Simulation summary

Crystal  Space group  Case  Theory  Remark  Result  measured
rhombohedral potassium silver yttrium iodide (K2AgYI6)  No. 146  -  PBEsol  -  lowest zone-centre optic mode frequency (negative when imaginary) 25.17 cm^-1; average high-frequency dielectric constant 4.422; polarization-averaged long-wavelength refractive index 2.103; birefringence (ne − no) 0.013  -
monoclinic InCaO2I  No. 12  -  HSE06  -  lowest zone-centre optic mode frequency (negative when imaginary) 47.11 cm^-1  -
rhombohedral gallium aluminum antimonide (GaAlSb2)  No. 160  -  LDA  -  average volume per atom 28.4 A^3/atom  -
tetragonal NbTaAu2Ag4S8  No. 115  (001) plane strained biaxially by -3%, remaining dimensions unchanged  SevenNet-0+D3(BJ) (machine-learned potential)  -  lowest zone-centre optic mode frequency (negative when imaginary) -40.99 cm^-1  -
rhombohedral scandium vanadium oxide (ScV3O6)  No. 146  -  MACE-MPA-0 (machine-learned potential)  without LO-TO splitting  highest phonon wavenumber at q = 0 (without LO–TO splitting) 681 cm^-1  -
monoclinic ZrMg2S3O  No. 8  -  PBEsol  -  computed band gap Eg 1.97 eV  -
rhombohedral zinc thioindate  No. 160  -  r²SCAN+D4  -  average volume per atom 22.8 A^3/atom  volume = 22.65 Å³/atom (diffraction)
orthorhombic magnesium cadmium zinc telluride (Mg2Cd2ZnTe5)  No. 44  -  revTPSS  -  computed band gap Eg 1.55 eV  -
Lu3ScS3O4  Amm2  -  optB86b-vdW  -  electron effective mass m* 0.32 m₀  -
SC16 gallium monoarsenide  No. 205  biaxial ε∥ = +2.25%, (111) plane  GFN1-xTB (tight binding)  -  E_strained − E_unstrained 6.830 meV atom⁻¹; mean biaxial stress (tension positive) 2.121 GPa  -
monoclinic intermetallic Au5Ag  No. 10  -  PBEsol+D3(BJ)  -  computed band gap Eg 0.00 eV  -
alpha-plumbous oxide  -  +1.5% uniaxial strain parallel to [001]  rev-vdW-DF2  doubtful: the pseudopotential, basis or grid may have caused an error  E_strained − E_unstrained 0.001 meV atom⁻¹; tension-positive uniaxial stress 0.225 GPa  -